{"formula": "CeTcFeB6", "sg": "#44", "xc": "r²SCAN", "G-modulus [GPa]": 176, "elastic modulus (E) [GPa]": 429}
{"formula": "rutile tin dioxide", "sg": "#136", "xc": "r2SCAN+rVV10", "G-modulus [GPa]": 98, "elastic modulus (E) [GPa]": 256, "measured": "shear modulus 101 GPa (single crystal, Voigt-Reuss-Hill average of ultrasonic elastic constants), Young's modulus 262 GPa (single crystal, Voigt-Reuss-Hill average of ultrasonic elastic constants)"}
{"formula": "ThPa2Hf2P5", "sg": "R3m", "xc": "r²SCAN", "G-modulus [GPa]": 61, "elastic modulus (E) [GPa]": 160}
{"formula": "PrMo2Si2C", "sg": "P4/mmm", "xc": "GGA-PBE", "G-modulus [GPa]": 96, "elastic modulus (E) [GPa]": 242}
{"formula": "lithium carbonate", "sg": "#8", "xc": "r2SCAN+rVV10", "G-modulus [GPa]": 31.5, "elastic modulus (E) [GPa]": 81.7}
{"formula": "RbInO2", "sg": "#166", "xc": "r²SCAN", "G-modulus [GPa]": 51, "elastic modulus (E) [GPa]": 131}
{"formula": "half-Heusler NbRuSb", "sg": "F-43m", "xc": "r2SCAN+rVV10", "G-modulus [GPa]": 74, "elastic modulus (E) [GPa]": 197}
{"formula": "Sr2Pb", "sg": "#62", "xc": "r2SCAN+rVV10", "G-modulus [GPa]": 16, "elastic modulus (E) [GPa]": 39}
{"formula": "YRe4B4", "sg": "#86", "xc": "GGA-PBE", "G-modulus [GPa]": 107, "elastic modulus (E) [GPa]": 281}
{"formula": "SrLaBiCl2", "sg": "#156", "xc": "r²SCAN", "G-modulus [GPa]": 21, "elastic modulus (E) [GPa]": 53}
{"formula": "EuIrSnGe", "sg": "#36", "xc": "r²SCAN", "G-modulus [GPa]": 35, "elastic modulus (E) [GPa]": 90}
{"formula": "HfTaW6Mo", "sg": "#164", "xc": "r²SCAN", "G-modulus [GPa]": 106, "elastic modulus (E) [GPa]": 282}
{"formula": "elpasolite Cs2NaBiF6", "sg": "#225", "xc": "GGA-PBE", "G-modulus [GPa]": 15.1, "elastic modulus (E) [GPa]": 38}
{"formula": "TaSiAs", "sg": "#129", "xc": "r2SCAN+rVV10", "G-modulus [GPa]": 112, "elastic modulus (E) [GPa]": 276}
{"formula": "YBi2O4Br", "sg": "#123", "xc": "r2SCAN+rVV10", "G-modulus [GPa]": 45, "elastic modulus (E) [GPa]": 114}
{"formula": "RbPbLu4Te4", "sg": "P63/mmc", "xc": "r²SCAN", "G-modulus [GPa]": 27, "elastic modulus (E) [GPa]": 67}
{"formula": "KCr3O8", "sg": "#12", "xc": "r2SCAN+rVV10", "G-modulus [GPa]": 24, "elastic modulus (E) [GPa]": 60}
{"formula": "YInTe2", "sg": "#166", "xc": "r2SCAN+rVV10", "G-modulus [GPa]": 22.1, "elastic modulus (E) [GPa]": 54}
{"formula": "Li6Cd3As4", "sg": "#25", "xc": "r²SCAN", "G-modulus [GPa]": 33, "elastic modulus (E) [GPa]": 80}
{"formula": "NaCrTiO4", "sg": "#13", "xc": "r²SCAN", "G-modulus [GPa]": 41, "elastic modulus (E) [GPa]": 106}
{"formula": "W2NiB2", "sg": "#139", "xc": "r²SCAN", "G-modulus [GPa]": 145, "elastic modulus (E) [GPa]": 366}
{"formula": "YIrSi", "sg": "#62", "xc": "r²SCAN", "G-modulus [GPa]": 80, "elastic modulus (E) [GPa]": 204}
{"formula": "CaAuSb", "sg": "P63mc", "xc": "r2SCAN+rVV10", "G-modulus [GPa]": 31, "elastic modulus (E) [GPa]": 78}
{"formula": "NaNi2P", "sg": "#194", "xc": "r²SCAN", "G-modulus [GPa]": 32, "elastic modulus (E) [GPa]": 83}